At the GGA-PBEsol level, La6NiSn2 (Fm-3m) (remark: without LO-TO splitting) shows a highest optical phonon frequency at Γ of 169 cm^-1. According to GGA-PBEsol, the (100) facet of SrPt2SnAs (P2_1/m) (9.1 Å thin film) has a γ_surf of 0.80 J m⁻². At the GGA-PBEsol level, Rh incorporated on the Ir sublattice in LaIrO4 (P2_1/c) (on 1 of 4 sublattice sites) shows a near-Fermi-level density of states (DOS, window half-width ≈ 0.4 eV) of 0.638 states/eV per atom, a spin polarization P close to the Fermi level of 1.00 %, a cell spin magnetic moment of 1.748 μ_B and a largest on-site spin moment of 0.534 μ_B. At the r2SCAN meta-GGA level, Ti4Co2Al5 (P2/m) shows a near-Fermi-level density of states (DOS, window half-width ≈ 0.4 eV) of 0.530 states/eV per atom, a Hill-averaged shear modulus GH of 81.68 GPa, an isotropic Young's modulus in the Voigt–Reuss–Hill (VRH) scheme of 201.8 GPa, a ν (Hill average) of 0.235, a polycrystalline longitudinal sound velocity of 7.321 km s⁻¹ and a polycrystalline transverse sound velocity of 4.307 km s⁻¹. At the HISS level, the (100) facet of MoPt4 (I4/m) (12.4 Å thin film) shows a near-Fermi-level density of states (DOS, window half-width ≈ 0.2 eV) of 0.474 states/eV per atom. According to HSE06 hybrid DFT, Ti3SnO8 (P2) has a V/N of 10.6 Å^3/atom. According to GGA-PBEsol, Nb incorporated on the Ga sublattice in chalcopyrite silver gallium diselenide (on 1 of 8 sublattice sites) has a cell spin magnetic moment of 1.926 μ_B and a largest on-site spin moment of 1.088 μ_B. At the r2SCAN meta-GGA level, the neutral Al vacancy (site 3 of 4) in Ga4Al4AsSb7 (P1) (supercell size: 32 atoms) shows an average outward breathing displacement of the defect's nearest neighbours of -0.273 Å and a largest atomic shift in the host crystal of 0.353 Å. According to SCAN+rVV10, the (010) facet of YAsS (Pnma) (5.7 Å thin film) has an electron work function of 4.76 eV. At the HSE06 hybrid DFT level, the neutral C vacancy (site 2 of 3) in ZrTi5C6 (P-3m1) (relative to the pure elements, supercell of 48 atoms) (remark: doubtful: it includes the strain energy of another functional's geometry) shows a formation energy E_f of 0.97 eV. According to WC, Be3HgTe2S2 (Cmm2) has an effective mass of electrons of 0.16 mₑ. At the r2SCAN meta-GGA level, the (100) surface of TiVW (P4/nmm) (6.2 Å film) shows an electron work function of 3.74 eV. At the r2SCAN meta-GGA level, Li3MoO3F3 (R3) shows a lattice parameter along the a axis of 5.041 Å and a lattice constant c of 13.87 Å. At the r²SCANh level, a neutral S vacancy (site 1 of 4) in Cd3Hg3S4Se2 (P3m1) (36-atom cell) shows a computed energy gap between occupied and unoccupied states of 1.024 eV. At the vdW-DF-cx level, the (11-20) facet of ZrNbW2N4 (P-6m2) (5.9 Å thin film) shows an electron work function of 3.68 eV. According to r2SCAN meta-GGA, the neutral Sn vacancy (next to 6 S) in a sheet of ordered SnTe0.25S1.75 (supercell size: 36 atoms) (remark: doubtful) has an EA of 5.42 eV. At the HSE06 hybrid DFT level, CaMgGe (P31m) shows a computed largest energy gap near the Fermi level of 0.262 eV and a computed energy gap between occupied and unoccupied states of 0.262 eV. At the optPBE-vdW level, Sc incorporated on the Cu sublattice in beta-CuCNS (P6_3mc) (on 1 of 8 sublattice sites) shows a cell spin magnetic moment of 1.999 μ_B and a largest on-site spin moment of 0.809 μ_B. According to r²SCAN+rVV10, the (110) facet of V4W3Cr (P4/mmm) (6.4 Å thin film) has a near-Fermi-level density of states (DOS, window half-width ≈ 0.2 eV) of 1.040 states/eV per atom. According to GGA-PBEsol, a (100) film of ScAgGa (about 9 Å thick ({11-20} on the underlying hexagonal axes), with Mg for the outermost Ag) has a near-Fermi-level density of states (DOS, window half-width ≈ 0.2 eV) of 0.904 states/eV per atom. According to r2SCAN meta-GGA, the (11-20) surface of CaTlSbCl6 (P312) (10.5 Å film) has a γ_surf of 0.19 J m⁻². At the HSE06 hybrid DFT level, Br incorporated on the P sublattice in chalcopyrite zinc tin diphosphide (I-42d) (doped with 25% bromine) shows a computed largest energy gap near the Fermi level of 0.594 eV and a computed energy gap between occupied and unoccupied states of 0.594 eV. In the lab, undoped ZnSnP2 (I-42d) shows a band gap of 1.68 eV. According to optPBE-vdW, Ni4AgCu4Sn3 (Cm) has a near-Fermi-level density of states (DOS, window half-width ≈ 0.4 eV) of 0.527 states/eV per atom. At the PET-MAD-S 1.6 (machine-learned potential) level, Ba2SrPd (Immm) shows a V/N of 47.6 Å^3/atom.